Computed values

compound; space group; system; expt.; theory; remark; result
cubic AuAg; Pm3̄m; -; -; WC; doubtful: it includes the strain energy of another functional's geometry; energy per atom referenced to the CuPt-type structure 42.39 meV atom⁻¹
fluorite-type PtGa₂; -; -; volume 17.21 Å³/atom (diffraction); GGA-PBE; -; V/N 18 Å3/atom
monoclinic GaNbO₄ (gallium niobate); P2₁/c; -; -; GGA-PBE; doubtful: it includes the strain energy of another functional's geometry; heat of formation -2.1 eV per atom
trigonal ordered In₀.₅Al₀.₅N; P3m1; -; -; GGA-PBE; -; "density 5.318 g/cm3; mean nearest-neighbor separation 1.967 Å; unit cell dimension a 3.336 Å; c lattice constant 5.500 Å; shortest In nearest-neighbor distance 2.115 Å"
monoclinic Ga₆P₄SbAs; Pm; -2.4% isotropic strain within the (001) plane; -; MACE-MPA-0 (machine-learned potential); -; "ΔE vs. the undeformed cell 12.41 meV atom⁻¹; average in-plane normal stress (+ tensile, − compressive) -3.774 GPa"
SnGe3; P-6m2; -; -; RPBE; -; V/N 28 Å3/atom
SmSI-type hafnium nitride chloride; -; -; smallest direct gap 4.0 eV (powder, optical spectroscopy); DFT-LDA; -; theoretical minimum vertical band gap 2.463 eV
Ru3Pd2Ge2Si3; Cmmm; -; -; GGA-PBEsol; -; V/N 13 Å3/atom
tetragonal PbCdGeS₄; I4̄; +1.2% isotropic strain within the (001) plane; -; GGA-PBEsol; -; out-of-plane strain ε_⊥ for the (001) orientation -2.300 %
zincblende indium phosphide; -; -; electron mass 0.077 m_e (zincblende, 300 K); r²SCAN; -; effective mass of electrons 0.07 mₑ
cubic perovskite barium zirconate; -; ε_[111] = -1%, uniaxial; unstrained BaZrO3 (Pm-3m): volume 14.73 Å³/atom (diffraction); RPBE; -; V/N 15 Å3/atom
rhombohedral Sn₂Si₅; R3m; -; -; GGA-PBEsol; -; "density 3.793 g/cm3; mean nearest-neighbor separation 2.429 Å; unit cell dimension a 4.033 Å; c lattice constant 70.45 Å; average nearest-neighbor distance at the 4-coordinate Sn site 2.609 Å"